{"compound": "SnPbGe2", "space_group": "Pmm2", "system": "+4.5% shear strain between [010] and [100]", "method": "GGA-PBEsol", "mean density of states in a window of roughly ±0.2 eV centred on E_F [states/eV per atom]": 0.196, "average Fermi velocity [10⁵ m/s]": 5.623, "strain energy [meV per atom]": 2.820, "shear stress component [GPa]": 0.660}
{"compound": "YAgSb2", "space_group": "P4/nmm", "method": "r²SCAN", "mean density of states in a window of roughly ±0.2 eV centred on E_F [states/eV per atom]": 0.262}
{"compound": "Zn3P2", "space_group": "Pn-3m", "system": "at 12 GPa", "method": "GGA-PBE", "mean density of states in a window of roughly ±0.2 eV centred on E_F [states/eV per atom]": 0.113}
{"compound": "CrS₃Sb", "space_group": "P3m1", "method": "LDA", "mean density of states in a window of roughly ±0.2 eV centred on E_F [states/eV per atom]": 0.465, "spin polarization near E_F [%]": 77.39, "maximum site-projected spin moment [μ_B]": 2.632, "observed": "CrS3Sb (Pnma): ordered moment 2.37 μB (for Cr, neutron powder diffraction)"}
{"compound": "3R-NbSe2", "space_group": "R3m", "method": "PBE+D3(BJ)", "mean density of states in a window of roughly ±0.2 eV centred on E_F [states/eV per atom]": 0.865, "average Fermi velocity [10⁵ m/s]": 2.631}
{"compound": "TaSe2", "system": "sheet, on the lattice of TaS2", "method": "LDA", "mean density of states in a window of roughly ±0.2 eV centred on E_F [states/eV per atom]": 0.933}
{"compound": "CrN₂Nb", "space_group": "P4/mmm", "system": "under uniaxial strain of -1.5% in the [100] direction", "method": "GGA-PBEsol", "mean density of states in a window of roughly ±0.2 eV centred on E_F [states/eV per atom]": 0.449, "average Fermi velocity [10⁵ m/s]": 6.001, "spin polarization near E_F [%]": 2.07, "maximum site-projected spin moment [μ_B]": 2.340, "uniaxial stress (+ tensile, − compressive) [GPa]": -6.162}
{"compound": "HfTa2", "space_group": "Fd-3m", "system": "on the lattice of HfV2", "method": "LDA+SOC", "mean density of states in a window of roughly ±0.2 eV centred on E_F [states/eV per atom]": 1.210}
{"compound": "AuBeSb", "space_group": "P63mc", "method": "GGA-PBE", "mean density of states in a window of roughly ±0.2 eV centred on E_F [states/eV per atom]": 0.133}
{"compound": "IrAl6", "space_group": "I4/mmm", "method": "LDA", "mean density of states in a window of roughly ±0.2 eV centred on E_F [states/eV per atom]": 0.344}
{"compound": "Ti2SiGe3", "space_group": "Cm", "system": "on the lattice of Sn2SiGe3", "method": "SCAN", "mean density of states in a window of roughly ±0.2 eV centred on E_F [states/eV per atom]": 0.912}
{"compound": "SSe₂Sn₂Te", "space_group": "P3m1", "method": "PBE+D3(BJ)", "mean density of states in a window of roughly ±0.2 eV centred on E_F [states/eV per atom]": 0.221}
{"compound": "SbNbTe4", "space_group": "P-6m2", "method": "LDA", "mean density of states in a window of roughly ±0.2 eV centred on E_F [states/eV per atom]": 0.868}
{"compound": "BaTe₆Zr", "space_group": "Amm2", "system": "(001) plane strained biaxially by -1.5%", "method": "GGA-PBE", "mean density of states in a window of roughly ±0.2 eV centred on E_F [states/eV per atom]": 0.364}
{"compound": "NbOS", "space_group": "Cmmm", "method": "r²SCAN", "mean density of states in a window of roughly ±0.2 eV centred on E_F [states/eV per atom]": 0.480}
{"compound": "S₂SeSn₂Te", "space_group": "P3m1", "system": "(0001) plane strained biaxially by +2%", "method": "PBE+D3", "mean density of states in a window of roughly ±0.2 eV centred on E_F [states/eV per atom]": 0.223, "strain energy [meV per atom]": 6.197, "average in-plane stress (σ_xx + σ_yy)/2 (tensile > 0) [GPa]": 1.839}
{"compound": "Bi₂GaIn", "space_group": "P4̄m2", "method": "PBE+SOC", "remark": "doubtful", "mean density of states in a window of roughly ±0.2 eV centred on E_F [states/eV per atom]": 0.124}
{"compound": "HfTe₄W", "space_group": "P3m1", "system": "external pressure of 6 GPa", "method": "r²SCAN", "mean density of states in a window of roughly ±0.2 eV centred on E_F [states/eV per atom]": 0.323}
{"compound": "FeCl2", "system": "sheet, on the lattice of MgCl2", "method": "GGA-PBE", "mean density of states in a window of roughly ±0.2 eV centred on E_F [states/eV per atom]": 0.947, "spin polarization near E_F [%]": -100, "maximum site-projected spin moment [μ_B]": 3.542}
{"compound": "Hf₂NbSi₄Zr", "space_group": "Pmmm", "system": "external pressure of 12 GPa", "method": "GGA-PBE", "mean density of states in a window of roughly ±0.2 eV centred on E_F [states/eV per atom]": 0.473}
{"compound": "S₈TaV", "space_group": "P422", "system": "lattice fixed to that of TaNbS₈", "method": "GGA-PBEsol", "remark": "doubtful", "mean density of states in a window of roughly ±0.2 eV centred on E_F [states/eV per atom]": 0.333, "maximum site-projected spin moment [μ_B]": 0.199}
{"compound": "GaAlSb2", "space_group": "Cm", "system": "+3.38% shear strain between [100] and [010]", "method": "r²SCAN", "mean density of states in a window of roughly ±0.2 eV centred on E_F [states/eV per atom]": 0.366, "average Fermi velocity [10⁵ m/s]": 9.619, "strain energy [meV per atom]": 4.592, "shear stress component [GPa]": 1.769}
{"compound": "InLi", "space_group": "P4/mmm", "method": "WC", "mean density of states in a window of roughly ±0.2 eV centred on E_F [states/eV per atom]": 0.290, "average Fermi velocity [10⁵ m/s]": 11.90}
{"compound": "Al₂B₆Mn", "space_group": "R3̄m", "method": "GGA-PBE", "mean density of states in a window of roughly ±0.2 eV centred on E_F [states/eV per atom]": 0.342, "spin polarization near E_F [%]": 81.51, "maximum site-projected spin moment [μ_B]": 0.944}